Calculated properties

According to DFT-PBE, cubic GaN (at p = 4.5 GPa) has a unit cell dimension a of 4.512 angstrom, a crystallographic density Dx of 6.056 g/cm³ and a mean nearest-neighbor separation of 1.954 angstrom. When GaN (cubic, F-43m) at ambient pressure is measured, a = 4.5 Å. When GaN (zincblende, F-43m) at ambient pressure is measured, the density is 6.095 g/cm³.
According to DFT-PBEsol, MnFePd3Ni3 in P-4m2, #115 (+2% (001) biaxial strain) has a unit cell dimension a of 3.753 angstrom, a c of 7.231 angstrom, a crystallographic density Dx of 9.884 g/cm³, a mean nearest-neighbor separation of 2.558 angstrom, a shortest center-to-vertex distance in the Pd coordination polyhedron of 2.538 angstrom and a maximum first-shell bond length around palladium of 2.694 angstrom.
At the DFT-PBEsol level, NiFe in C2/m, #12 (+1.5% (001) biaxial strain) shows a unit cell dimension a of 8.321 angstrom, a lattice parameter b of 2.514 angstrom, a c of 4.276 angstrom, a crystallographic density Dx of 8.672 g/cm³, a mean nearest-neighbor separation of 2.458 angstrom and a shortest center-to-vertex distance in the Fe coordination polyhedron of 2.458 angstrom. When unstrained NiFe (tetrataenite, P4/mmm) is measured, the density is 8.28 g/cm³.
At the PBE+D3(BJ) level, Ga4TeSe3 in P3m1 shows a unit cell dimension a of 3.859 angstrom, a c of 32.16 angstrom, a crystallographic density Dx of 5.153 g/cm³, a mean nearest-neighbor separation of 2.492 angstrom, a shortest center-to-vertex distance in the Te coordination polyhedron of 2.620 angstrom and a maximum first-shell bond length around tellurium of 2.621 angstrom.
According to DFT-r2SCAN, In4B4As3Sb5 in Pmm2, #25 (under uniaxial strain of -1.5% in the [100] direction) has a unit cell dimension a of 3.908 angstrom, a lattice parameter b of 4.003 angstrom, a c of 24.22 angstrom, a crystallographic density Dx of 5.856 g/cm³, a mean nearest-neighbor separation of 2.386 angstrom and a shortest center-to-vertex distance in the Sb coordination polyhedron of 2.332 angstrom.
According to DFT-PBE, FePtPdNi in Pmmm, #47 (+1% (001) biaxial strain) has a unit cell dimension a of 3.710 angstrom, a lattice parameter b of 3.882 angstrom, a c of 3.825 angstrom, a crystallographic density Dx of 12.54 g/cm³, a mean nearest-neighbor separation of 2.664 angstrom and a shortest center-to-vertex distance in the Pd coordination polyhedron of 2.664 angstrom.
At the PBE+D3(BJ) level, Hf3TiS8 in P2/m, #10 (+0.75% (001) biaxial strain) shows a unit cell dimension a of 6.184 angstrom, a lattice parameter b of 3.575 angstrom, a c of 11.36 angstrom, a crystallographic density Dx of 5.550 g/cm³, a mean nearest-neighbor separation of 2.498 angstrom and a shortest center-to-vertex distance in the Hf coordination polyhedron of 2.529 angstrom.
According to DFT-PBE, CdHgZnS3 in P3m1, #156 has a unit cell dimension a of 4.088 angstrom, a c of 10.09 angstrom, a crystallographic density Dx of 5.395 g/cm³, a mean nearest-neighbor separation of 2.465 angstrom, a shortest center-to-vertex distance in the Zn coordination polyhedron of 2.345 angstrom and a maximum first-shell bond length around zinc of 2.456 angstrom.
At the DFT (LDA) level, Cd5ZnTe6 in P3m1 (+2.25% biaxial strain in the (11-20) plane) shows a unit cell dimension a of 4.532 angstrom, a c of 22.68 angstrom, a crystallographic density Dx of 5.865 g/cm³, a mean nearest-neighbor separation of 2.754 angstrom, a shortest center-to-vertex distance in the Zn coordination polyhedron of 2.645 angstrom and a maximum first-shell bond length around zinc of 2.740 angstrom.
According to DFT (LDA), MgSiO3 in Pbcn, #60 (-3% (010) biaxial strain) has a unit cell dimension a of 8.932 angstrom, a lattice parameter b of 8.887 angstrom, a c of 5.122 angstrom, a crystallographic density Dx of 3.280 g/cm³, a mean nearest-neighbor separation of 1.685 angstrom and a shortest center-to-vertex distance in the Mg coordination polyhedron of 1.982 angstrom. Experimentally, MgSiO3 (Pbcn) has a = 9.257, b = 8.739, c = 5.319 Å (298 K, diffraction, on the paper's own axes). Experimentally, unstrained MgSiO3 (protoenstatite, Pbcn) has a density of 3.1 g/cm³ (theoretical density).
At the DFT-PBEsol level, GeZr4O10 in I4/mmm, #139 (at p = 4 GPa) shows a unit cell dimension a of 3.532 angstrom, a c of 25.00 angstrom, a crystallographic density Dx of 6.362 g/cm³, a mean nearest-neighbor separation of 2.156 angstrom, a shortest center-to-vertex distance in the O coordination polyhedron of 2.125 angstrom and a maximum first-shell bond length around oxygen of 2.539 angstrom.
At the PBE+D3(BJ) level, W4Se5S3 in Cm, #8 (-3.6% (100) biaxial strain) shows a unit cell dimension a of 26.07 angstrom, a lattice parameter b of 3.115 angstrom, a c of 5.386 angstrom, a crystallographic density Dx of 9.496 g/cm³, a mean nearest-neighbor separation of 2.439 angstrom and a shortest center-to-vertex distance in the W coordination polyhedron of 2.381 angstrom.
According to DFT (LDA), Ag3Cu3Sn2 in Pmm2, #25 (-1.5% (100) biaxial strain) has a unit cell dimension a of 4.548 angstrom, a lattice parameter b of 5.629 angstrom, a c of 4.816 angstrom, a crystallographic density Dx of 10.12 g/cm³, a mean nearest-neighbor separation of 2.684 angstrom and a shortest center-to-vertex distance in the Cu coordination polyhedron of 2.661 angstrom.
At the DFT-r2SCAN level, TiRuCo2Si8 in P2/m (at 4 GPa) shows a unit cell dimension a of 6.146 angstrom, a lattice parameter b of 3.686 angstrom, a c of 7.530 angstrom, a crystallographic density Dx of 4.956 g/cm³, a mean nearest-neighbor separation of 2.297 angstrom and an average of the 8 shortest interatomic distances from the Co site of 2.276 angstrom.
According to PBE+D3(BJ), MoReS2Se2 in Cm, #8 (under uniaxial strain of -2.4% in the [010] direction) (remark: doubtful: the cells may differ in a second way, such as a distortion that only some of them made, so their differences needn't come from the stated change) has a unit cell dimension a of 25.55 angstrom, a c of 5.570 angstrom, a crystallographic density Dx of 7.776 g/cm³, a mean nearest-neighbor separation of 2.429 angstrom, a shortest center-to-vertex distance in the Mo coordination polyhedron of 2.391 angstrom and a maximum first-shell bond length around molybdenum of 2.570 angstrom.
According to DFT-PBEsol, 4H-ZnS in P63mc has a unit cell dimension a of 3.783 angstrom, a c of 12.38 angstrom, a crystallographic density Dx of 4.217 g/cm³, a mean nearest-neighbor separation of 2.318 angstrom, a shortest center-to-vertex distance in the Zn coordination polyhedron of 2.317 angstrom and a maximum first-shell bond length around zinc of 2.322 angstrom. As measured, it has a = 3.81, c = 12.45 Å (4H). As measured, ZnS (hexagonal, P63mc) has a density of 4.09 g/cm³.
At the DFT-PBEsol level, AlZn in P-6m2, #187 shows a unit cell dimension a of 2.795 angstrom, a c of 4.576 angstrom, a crystallographic density Dx of 4.955 g/cm³ and a mean nearest-neighbor separation of 2.795 angstrom.
At the DFT-PBE level, Mn6PtNi5 in P2/m, #10 (-2.4% (010) biaxial strain) shows a unit cell dimension a of 6.639 angstrom, a lattice parameter b of 3.022 angstrom, a c of 8.263 angstrom, a crystallographic density Dx of 8.802 g/cm³, a mean nearest-neighbor separation of 2.523 angstrom and a shortest center-to-vertex distance in the Pt coordination polyhedron of 2.632 angstrom.
According to DFT-PBE, Ru2CTe in Pmn21, #31 has a unit cell dimension a of 3.044 angstrom, a lattice parameter b of 7.476 angstrom, a c of 5.499 angstrom, a crystallographic density Dx of 9.069 g/cm³, a mean nearest-neighbor separation of 2.155 angstrom and a shortest center-to-vertex distance in the Te coordination polyhedron of 2.643 angstrom.
At the DFT-PBEsol level, Ge2Sb2Te5 in Cm, #8 (+1% (001) biaxial strain) shows a unit cell dimension a of 13.47 angstrom, a lattice parameter b of 6.040 angstrom, a c of 9.470 angstrom, a crystallographic density Dx of 6.266 g/cm³, a mean nearest-neighbor separation of 2.850 angstrom and a shortest center-to-vertex distance in the Ge coordination polyhedron of 2.754 angstrom. Experimentally, unstrained Ge2Sb2Te5 (phase not stated) has a density of 6.15 g/cm³ (approximate).
According to DFT-PBE, TaZn2 in P63/mmc, #194 (+2% (0001) biaxial strain) has a unit cell dimension a of 5.161 angstrom, a c of 8.006 angstrom, a crystallographic density Dx of 11.21 g/cm³, a mean nearest-neighbor separation of 2.621 angstrom, a shortest center-to-vertex distance in the Ta coordination polyhedron of 2.887 angstrom and a maximum first-shell bond length around tantalum of 3.182 angstrom. Measurements on unstrained TaZn2 (MgZn2 type (C14), P63/mmc) find a = 5.07, c = 8.21 Å.
According to DFT-PBEsol, VNbO4 in Cmmm, #65 (+1.5% (001) biaxial strain) has a unit cell dimension a of 6.667 angstrom, a lattice parameter b of 6.760 angstrom, a c of 2.915 angstrom, a crystallographic density Dx of 5.253 g/cm³, a mean nearest-neighbor separation of 1.982 angstrom and a shortest center-to-vertex distance in the V coordination polyhedron of 1.964 angstrom.
According to DFT-PBE, InGaAl2O6 in R3 has a unit cell dimension a of 5.069 angstrom, a c of 13.49 angstrom, a crystallographic density Dx of 5.549 g/cm³, a mean nearest-neighbor separation of 1.926 angstrom, a shortest center-to-vertex distance in the Ga coordination polyhedron of 1.980 angstrom and a maximum first-shell bond length around gallium of 2.095 angstrom.
According to DFT-PBE, IrMoO5 in Amm2 (+3% biaxial strain in the (001) plane) has a unit cell dimension a of 3.888 angstrom, a lattice parameter b of 4.054 angstrom, a c of 12.32 angstrom, a crystallographic density Dx of 6.296 g/cm³, a mean nearest-neighbor separation of 1.926 angstrom and a shortest center-to-vertex distance in the O coordination polyhedron of 1.781 angstrom.